Computed values

crystal & symmetry & system & method & average volume per atom [A^3/atom] & measured \\
\hline
simple cubic Si & - & - & WC & 16.0 & Si (Fd-3m): volume = 20.02 Å³/atom (diffraction) \\
Pt4Pd & R-3m & biaxial ε∥ = +1.6%, (0001) plane & DFT (PBE) & 15.7 & - \\
InScO3 & C2/m & - & SevenNet-0 (machine-learned potential) & 13.1 & - \\
Co3Cu & C2/m & - & EAM (force field) & 11.3 & - \\